Compound & Symmetry & Case & experiment & Theory & Remark & Result \\
\hline
Ca2CoGe3 & P6/mmm & - & - & GGA-PBE & - & atomic volume 27.5 A^3/atom \\
Mg₄PbSiO₈ & F4̄3m & +1% biaxial strain parallel to (111) & - & GGA-PBEsol & - & atomic volume 10.9 A^3/atom \\
L12 PtFe₃ & Pm3̄m & - & saturation moment per atom = 2.2 μB (Cu3Au (L1_2) type, ordered, extrapolated to 0 K, magnetization) & r2SCAN+rVV10 & - & total magnetic moment per atom 2.33 μ_B/atom \\
InGaAl₂Se₆ & Cm & - & - & MACE-MPA-0 (machine-learned potential) & - & formation energy per atom -0.65 eV/atom \\
Sn₅Si₇ & P3m1 & +1.6% biaxial (101̄0) strain at constant perpendicular cell length & - & GFN1-xTB (tight binding) & - & E_strained − E_unstrained 5.603 meV/atom; half-trace of the in-plane stress tensor (compression negative) 2.042 GPa \\
ordered Hf₀.₅Ti₀.₅B & Pmc2₁ & uniaxially strained by -2% along [100] & - & rSCAN & - & electronic density of states near the Fermi level (within about 0.2 eV) 0.449 states/eV per atom \\
ordered Sn₀.₇₅Si₀.₂₅Se₂ & Immm & - & - & DFT-LDA & doubtful: it includes the strain energy of another functional's geometry & formation energy per atom -0.08 eV/atom \\
TiTaS₄ & Cmmm & - & - & MACE-MPA-0 (machine-learned potential) & doubtful: the cell is unstable against strain in DFT & VRH shear modulus G 26.12 GPa; Hill-averaged Young's modulus 70.43 GPa; Poisson's ratio (Voigt–Reuss–Hill average) 0.348; longitudinal wave speed cL in a polycrystal 4.762 km s⁻¹; polycrystalline shear wave velocity 2.298 km s⁻¹; θD from the mean sound velocity 283.4 K \\
TiRuWN₃ & Pm & - & - & MACE-MPA-0 (machine-learned potential) & without LO-TO splitting & maximum zone-center phonon frequency (no LO-TO splitting) 508 cm^-1 \\
MgZrTa2O8 & Cm & - & - & GGA-PBE & - & average distance from the Mg site to its 7 nearest neighbors 2.301 angstrom \\
Ca₂TiZrO₆ & P4/mcc & lattice fixed to that of Sr₂TiZrO₆ & - & GGA-PBEsol & - & average nearest-neighbor distance 2.102 angstrom; average distance from the Ca site to its 12 nearest neighbors 2.842 angstrom \\
Y2HfGeO7 & Cm & -0.8% uniaxial strain along [010] & - & GGA-PBE & - & E_strained − E_unstrained 0.206 meV/atom; uniaxial normal stress (compression negative) -0.507 GPa \\
Ba₃SnTa₂O₉ & P3̄m1 & - & - & DFT-LDA & doubtful: it includes the strain energy of another functional's geometry & formation energy per atom -3.04 eV/atom \\
spinel ZnCr₂O₄ & - & alternating spin-up and spin-down (001) planes & - & PBE+U & - & calculated bandgap energy 3.76 eV \\
Mg₃Zn₃Ga₄N₈ & C2 & lattice fixed to that of Mg₃Zn₃Al₄N₈ & - & GGA-PBE & - & reciprocal of the direction-averaged inverse hole effective mass 1.198 mₑ \\
YSc₄InN₆ & Cm & - & - & GGA-PBEsol & - & min. optical phonon freq. at Γ (imag. as negative) 120.0 cm^-1 \\
BAlAsSb & Pmm2 & uniaxially strained by +1.5% along [010], zero transverse strain & - & GGA-PBEsol & - & average nearest-neighbor distance 2.294 angstrom; shortest center-to-vertex distance in the As coordination polyhedron 2.206 angstrom; longest As bond length in the first coordination shell 2.448 angstrom \\
Hf₂SnO₆ & Immm & - & - & GGA-PBE & - & atomic volume 11.1 A^3/atom \\
Y2AuAlTe5 & P3m1 & +1.6% biaxial strain in the (10-10) plane & - & rev-vdW-DF2 & - & atomic volume 30.3 A^3/atom \\
HfPdTe₄ & P2/m & - & - & rev-vdW-DF2 & - & formation energy per atom -0.47 eV/atom \\
zincblende BP & F4̄3m & - & electron mass = 0.67 m_e (zincblende, 300 K) & r2SCAN meta-GGA & - & electron effective mass m* 0.30 mₑ \\
rock-salt InN & Fm-3m & - & InN (P63mc): volume = 15.39 Å³/atom (diffraction) & GGA-PBEsol & - & atomic volume 12.5 A^3/atom \\
WRe₃O₁₂ & Pmm2 & - & - & rVV10 & doubtful & electronic density of states near the Fermi level (within about 0.4 eV) 0.342 states/eV per atom \\
Ni₂AsCl & P4mm & - & - & SCAN & - & electronic density of states near the Fermi level (within about 0.2 eV) 0.704 states/eV per atom; Fermi velocity averaged over the Fermi surface 2.589 10⁵ m/s \\